DFT results

* cubic antiperovskite Ca<sub>3</sub>GeO: HSE06 calculated bandgap 0.56 eV [experiment: Ca3GeO (Imma): band gap 0.8 eV (powder, diffuse reflectance)]
* ScTiCuAl<sub>3</sub> (P3m1), 1 + 1 superlattice: MACE-MPA-0 (machine-learned potential) C<sub>44</sub> 65.86 GPa, highest zone-center phonon frequency of the computed cell 405.6 cm⁻¹, Poisson's ratio ν<sub>H</sub> in the Hill approximation 0.203, speed of sound (longitudinal, polycrystalline) 6.577 km/s, polycrystalline transverse sound velocity 4.015 km/s, Debye temperature derived from elastic moduli 520.4 K